Computed values

Formula, Symmetry, System, Method, Remark, Result, experiment
ordered Sn0.5Ge0.5, "P3m1, trigonal", -, MACE-MPA-0 (machine-learned potential), -, lowest optical phonon at the zone centre (negative if imaginary) 34.73 cm⁻¹, -
TaVN, "P-3m1, trigonal", -, PET-MAD-S 1.6 (machine-learned potential), -, elastic constant C44 45.12 GPa; Poisson's ratio (Hill average) 0.355; longitudinal speed of sound in a polycrystal 5.495 km/s; transverse speed of sound in a polycrystal 2.605 km/s; elastic Debye temperature 382.4 K, -
Zn3PI3, Pm, -2.4% uniaxial strain along [100], r2SCAN, -, lowest optical phonon at the zone centre (negative if imaginary) 37.63 cm⁻¹; mean electronic relative permittivity 5.426; long-wavelength refractive index (mean over directions) 2.329, -
CaRu2Zn2B, "P4/mmm, tetragonal", -, PET-OMat-S (machine-learned potential), -, lowest optical phonon at the zone centre (negative if imaginary) 105.9 cm⁻¹, -
Ti2FeZn3, "R-3m, rhombohedral", -, MACE-MPA-0 (machine-learned potential), -, bulk modulus 123 GPa, -
Li4SrSb2, "R-3m, rhombohedral", +1.5% shear strain between [1-100] and [0001], PBEsol, without LO-TO splitting, highest zone-center phonon 393 cm-1, -
ZrW3B4, "Pmm2, orthorhombic", -, PBEsol, -, elastic Debye temperature 567.3 K, -
BaHfAs2, P63/mmc, -, optB88-vdW, -, density of states within about 0.2 eV of the Fermi level 0.172 states/eV per atom, -
NiPt, "R-3m, rhombohedral", -, PBEsol, -, density of states within about 0.2 eV of the Fermi level 1.477 states/eV per atom; mean Fermi velocity 3.334 10⁵ m/s; spin polarisation near the Fermi level -63.34 %; largest spin moment on one atom 0.766 μB, "Ni0.5Pt0.5 (alloy, Fm-3m): ordered moment 0.28 μB (for Ni, magnetic diffuse neutron scattering)"
Ru2Pt, "R32, rhombohedral", -, HSE06, -, calculated band gap 0.00 eV, -
Pb2CdSnSe4, "P2/m, monoclinic", -, optPBE-vdW, -, formation energy -0.53 eV/atom, -
Ge3Sb2Se2Te4, "R3m, rhombohedral", -, rVV10, without LO-TO splitting, highest zone-center phonon 182 cm-1, -
ordered CdSn0.5Si0.5P2, "I-42m, tetragonal", -, r2SCAN, doubtful, hole mass (harmonic mean over directions) 0.203 m_e, -
K2Na2ZrS3Se, "Cm, monoclinic", -, PET-OMat-S (machine-learned potential), without LO-TO splitting, highest zone-center phonon 367 cm-1, -
antiperovskite Cr3GaN, "Pm-3m, cubic", -, MS0, -, formation energy -0.04 eV/atom, -
SnSeTe, "P3m1, trigonal", -, rVV10+SOC, -, density of states within about 0.2 eV of the Fermi level 0.584 states/eV per atom, -
ordered GaP0.5As0.25Sb0.25, "P-42m, tetragonal", -, GFN1-xTB (tight binding), -, bulk modulus 63 GPa, -
Hf2Rh6C, "Fm-3m, cubic", -, OFR2, -, density of states within about 0.2 eV of the Fermi level 0.672 states/eV per atom, -
MgY3N, "Pmmm, orthorhombic", -, r2SCAN+SOC, -, calculated band gap 0.00 eV, -
InGa4AlSb6, "P3m1, trigonal", -, LDA, -, volume 28.9 Å³/atom, -
Al4BiSb3, "I4mm, tetragonal", -, r2SCAN+D3(BJ), -, calculated band gap 0.00 eV, -
Hg3STe2, Cmc21, -, PET-OMAD-S (machine-learned potential), -, shear modulus (Hill average) 13.09 GPa; Young's modulus (Hill average) 35.86 GPa; Poisson's ratio (Hill average) 0.370; longitudinal speed of sound in a polycrystal 2.836 km/s; transverse speed of sound in a polycrystal 1.288 km/s; elastic Debye temperature 137.3 K, -
Cu2SnSeTe2, "Cmc21, orthorhombic", -, r2SCAN, without LO-TO splitting, highest zone-center phonon 192 cm-1, -
CaInGeH, "P3m1, trigonal", -, PBEsol, doubtful, static dielectric constant 31.3, -
SrHg3Ga, I4mm, -, LDA, -, density of states within about 0.2 eV of the Fermi level 0.382 states/eV per atom, -
Ti3MoC2N2, "P4mm, tetragonal", -, PBEsol, -, bulk modulus 305 GPa, -
TaTiHf2Nb2Si4, "P2/m, monoclinic", -, r2SCAN, -, volume 16.3 Å³/atom, -
NbRuCo2, "P4/mmm, tetragonal", +4.5% shear strain between [001] and [110], HSE06, without LO-TO splitting, highest zone-center phonon 274 cm-1, -
CoSi2, "I4/mcm, tetragonal", at 6 GPa, LDA, -, volume 11.3 Å³/atom, CoSi2 (Fm-3m) at ambient pressure: volume 12.87 Å³/atom (diffraction)
rhombohedral Sb, -, +3.38% shear strain between [1-100] and [0001], optB88-vdW, -, lowest optical phonon at the zone centre (negative if imaginary) 100.6 cm⁻¹, -
MgCdSi2Sb3P, P1, -, PBEsol, -, bulk modulus 54 GPa, -
BaCu2O2, "I41/amd, tetragonal", -, HSE06, -, volume 16.6 Å³/atom, volume 16.48 Å³/atom (diffraction)